PET-OMat-S (machine-learned potential) gives tetragonal ScPdNS in P4/mmm, #123 a formation energy from the elements of -0.77 eV per atom. PET-MAD-S 1.6 (machine-learned potential) gives orthorhombic CsPbI2Br in Pmmm, #47 a formation energy from the elements of -1.40 eV per atom. GGA-PBEsol gives tetragonal CdHfF6 in P4/mmm, #123 (biaxial ε∥ = -1.5%, (001) plane) an atomic volume of 19.1 A^3/atom. PBEsol+SOC gives rhombohedral In3Se3S in R-3m, #166 an electronic density of states near the Fermi level (within about 0.4 eV) of 0.326 states/eV per atom. r²SCAN gives Pb4SbAsBr2 in I-4m2 (+4.5% biaxial strain in the (001) plane) a ΔE vs. the undeformed cell of 33.79 meV/atom and an average of the two in-plane principal stresses (tension taken as positive) of 3.319 GPa. r2SCAN+D3(BJ) gives trigonal Cd2Al2O4Se in P-3m1, #164 an atomic volume of 13.4 A^3/atom. mTASK gives Ag5Se2Cl in C2/m an electron band mass of 0.27 m_0. r²SCAN gives rhombohedral WTe2F in R-3m, #166 an atomic volume of 23.2 A^3/atom. PBE0 predicts that AlGaNb2O8 in Cm has a theoretical Eg^dir of 6.123 eV. GGA-PBEsol gives Ba2CoPO6 in Fm-3m (spins alternating (111) planes) a total magnetic moment per atom of 0.00 μB/atom. r²SCAN gives orthorhombic ordered SnSe0.5Te0.5 in Pmn21, #31 an electron band mass of 0.22 m_0. r²SCAN gives tetragonal Mn3Ir in I4/mmm, #139 (+2.4% (001) biaxial strain, out-of-plane dimension fixed) an electronic density of states near the Fermi level (within about 0.2 eV) of 1.066 states/eV per atom, a DOS spin polarization near EF of 26.92 % and a max. atomic spin moment ms of 2.970 μ_B. When unstrained Mn3Ir (phase not stated) is measured, the ordered moment is 2.6 μB (for Mn). r2SCAN+SOC predicts that hexagonal Ba3Mg3In2Ga in P-62m, #189 (biaxial ε∥ = +1%, (11-20) plane) has an atomic volume of 33.0 A^3/atom. MEAM (force field) predicts that tetragonal Mn5Fe2Ni7 in P4/mmm, #123 (biaxial ε∥ = +3.6%, (001) plane) has a ΔE vs. the undeformed cell of 8.829 meV/atom and an average of the two in-plane principal stresses (tension taken as positive) of 3.463 GPa. DFT-LDA predicts that trigonal Zr6N in P-31m, #162 (remark: doubtful: it includes the strain energy of another functional's geometry) has a formation energy from the elements of -0.66 eV per atom. r²SCAN predicts that tetragonal SmCoSn in P4/nmm, #129 has a theoretical band gap of 0.00 eV. OFR2 gives rhombohedral Sc4IrAg2Zn in R-3m, #166 (external pressure of 4 GPa) an electronic density of states near the Fermi level (within about 0.2 eV) of 0.652 states/eV per atom. MS-PBEl predicts that reidite (ZrSiO4) in I41/a has an atomic volume of 10.0 A^3/atom. Experiment gives it a volume of 9.81 Å³/atom (diffraction). HSE06+BSE predicts that hexagonal LuCl3 in P63/m, #176 (remark: doubtful) has a lowest direct exciton binding energy of 0.666 eV and a 589 nm refractive index with excitonic contributions included of 2.087. r2SCAN+D3(BJ) gives monoclinic SiSe2 in P21/c, #14 a theoretical Eg^dir of 2.686 eV. r²SCAN predicts that Sr3Mo2Se7 in I4/mmm has a total magnetic moment per atom of 0.33 μB/atom. OFR2 predicts that monoclinic ordered Ta1.5Nb0.5Ru in C2/m, #12 (remark: doubtful: it includes the strain energy of another functional's geometry) has a formation energy from the elements of -0.26 eV per atom. SevenNet-l3i5 (machine-learned potential) gives tetragonal ordered MnIn0.5Ga0.5 in P4/mmm, #123 a formation energy from the elements of 0.05 eV per atom. MN12-SX gives fcc Ir in Fm-3m (+3% biaxial strain in the (110) plane) a theoretical band gap of 0.00 eV. As measured, unstrained Ir (fcc, Fm-3m) has a band gap of 0 eV (a metal, no gap). r²SCAN predicts that orthorhombic Sc5SbTe4 in Immm, #71 (same cell size and shape as Sc5AsTe4) has a nearest-neighbor distance averaged over all atoms of 2.883 Å and an average nearest-neighbor distance at the 6-coordinate Sb site of 2.870 Å. PET-OMat-S (machine-learned potential) predicts that tetragonal MgMnSi in P4/nmm, #129 (-1.2% [001] uniaxial strain) has an atomic volume of 15.4 A^3/atom. PBEsol+DMFT gives rhombohedral Co3Si2 in R-3m, #166 a maximum long-time d-shell magnetic moment in the paramagnetic phase of 0.204 μ_B, a highest instantaneous on-site magnetic moment of the d electrons of 1.380 μ_B and an effective mass enhancement of 1.454. r2SCAN+rVV10 predicts that orthorhombic Hf2TiNi4Ge4 in Immm, #71 (+0.8% [010] uniaxial strain) has a theoretical band gap of 0.00 eV. r²SCAN gives rhombohedral Mg4PdHg2 in R-3m, #166 (same cell size and shape as Mg4PdZn2) an electronic density of states near the Fermi level (within about 0.2 eV) of 0.277 states/eV per atom. TASK gives rhombohedral CClN in R3m, #160 a hole effective mass mh* harmonically averaged over directions of 2.309 m_0. r2SCAN+rVV10 gives Pb2Sn6Se7S in Cm (-1% biaxial strain in the (010) plane) a hole effective mass mh* harmonically averaged over directions of 0.154 m_0, a ΔE vs. the undeformed cell of 1.078 meV/atom and an average of the two in-plane principal stresses (tension taken as positive) of -0.609 GPa. r²SCAN gives tetragonal BaPbTa2O6 in P4/mmm, #123 an atomic volume of 13.6 A^3/atom.